Cs2YbHgF6 (space group Fm-3m) was studied in r2SCAN meta-GGA, where its mean atomic volume equals 21 A^3/atom.

Within r2SCAN+rVV10, HBr2 (space group P-1) is found to have a density of 3.59 g/cm^3, an energy above the lowest-energy combination of other phases of 5 meV per atom and a cohesion energy of 1.94 eV/atom.

Within r2SCAN meta-GGA, orthorhombic YMnPd (space group Imma) is found to have a density of 7.24 g/cm^3, a cohesion energy of 4.35 eV/atom and an electronic density of states at the Fermi level N(EF) of 0.754 per eV per atom.

Nb2Pd3Be12Ga2 (space group R-3m) was studied in r2SCAN meta-GGA, where its density equals 5.87 g/cm^3, its cohesion energy equals 4.26 eV/atom and its electronic density of states at the Fermi level N(EF) equals 0.36 per eV per atom.

Within DFT (PBE), orthorhombic Sc2Pt3Si2 (space group Pbam) is found to have a density of 10.65 g/cm^3, an energy above the lowest-energy combination of other phases of -30 meV per atom, a cohesion energy of 6.05 eV/atom and an electronic density of states at the Fermi level N(EF) of 0.18 per eV per atom.

tetragonal ScPt4Al (space group P4/mmm) was studied in r2SCAN meta-GGA, where its mean atomic volume equals 15 A^3/atom.

tetragonal KWOF5 (space group I4mm) was studied in HSE06 hybrid DFT, where its calculated smallest direct gap equals 6.12 eV.

Rb2AgBrF8 (space group Immm) was studied in HSE06 hybrid DFT, where its calculated electronic band gap equals 2.9 eV.

Within r2SCAN meta-GGA, orthorhombic CrHfS3 (space group Pna21) is found to have a maximal altermagnetic spin-splitting energy of 0.16 eV, an average AM spin splitting of 0.031 eV and an energy of the lowest non-altermagnetic order relative to the lowest altermagnetic order of 3.9 meV per magnetic atom.

Within r2SCAN meta-GGA, LaPt2As2 (space group P4/nmm) is found to have a magnetization M of 0.0 μ_B/atom.

Within r2SCAN+rVV10, rhombohedral GdOCl (space group R-3m) is found to have a magnetization M of 0.0 μ_B/atom.

Within HSE06 hybrid DFT, tetragonal Tl3NbTe4 (space group I-42m) is found to have a calculated electronic band gap of 0.0 eV.

α-BiI was studied in HSE06 hybrid DFT, where its calculated electronic band gap equals 1.2 eV. When BiI (C2/m) is measured, the band gap is 0.17 eV (roughly, a direct gap, at 80 K, by angle-resolved photoemission, on a single crystal).

Within the Bethe-Salpeter equation (on r2SCAN's bands), triclinic Li5HF6 (space group P1) is found to have a BSE binding energy of the lowest singlet exciton of 1.961 eV, an E(first bright exciton) − E(S1) of 0.000 meV, a total oscillator strength of the lowest bright exciton of 2.78 per nm³, a first bright exciton's oscillator strength in its most strongly absorbed polarisation of 8.4 per nm³ and a singlet–triplet exchange splitting of the lowest exciton of 224.0 meV.

tetragonal SrAg2Sn2 (space group I4/mmm) was studied in r2SCAN meta-GGA, where its formation energy equals -0.4 eV/atom.

Within r2SCAN meta-GGA, monoclinic LiCoF4 (space group P21/c) is found to have a density of 3.69 g/cm^3, an energy above the lowest-energy combination of other phases of -21 meV per atom and a cohesion energy of 4.17 eV/atom.

monoclinic CrBTeO5 (space group P21/m) was studied in r2SCAN+U, where its calculated smallest direct gap equals 2.74 eV.

Ru2HfGe (space group Fm-3m) was studied in DFT (PBE), where its mean atomic volume equals 15 A^3/atom.

tetragonal Cs3Li2Tl3Br12 (space group P-4m2) was studied in r2SCAN+rVV10, where its calculated smallest direct gap equals 0.98 eV.

orthorhombic Cu2O(SO4) (space group Fddd) was studied in HSE06 hybrid DFT, where its mean atomic volume equals 11 A^3/atom. Measurements on Cu2O(SO4) (C2/m) find a volume of 11.94 Å³/atom (diffraction).

Within r2SCAN meta-GGA, hexagonal Y3Mg3Ga2Si (space group P-6) is found to have a maximum magnetic moment on an individual atom of 0.07 μB, a μ_0M_s of 0.04 T and an unsigned degree of spin polarisation at EF of 25 %.

tetragonal RbCu2VO5 (space group P4mm) was studied in r2SCAN meta-GGA, where its maximal altermagnetic spin-splitting energy equals 0.41 eV, its average AM spin splitting equals 0.113 eV and its energy of the lowest non-altermagnetic order relative to the lowest altermagnetic order equals -0.1 meV per magnetic atom.

Within r2SCAN meta-GGA, orthorhombic Sr3Fe8Ge2As6 (space group Cmm2) is found to have a magnetization M of 0.0 μ_B/atom.

rhombohedral Mn6Co13Ga4Al9 (space group R-3m) was studied in r2SCAN meta-GGA (remark: the magnetic order is undecided), where its magnetization M equals 0.0 μ_B/atom.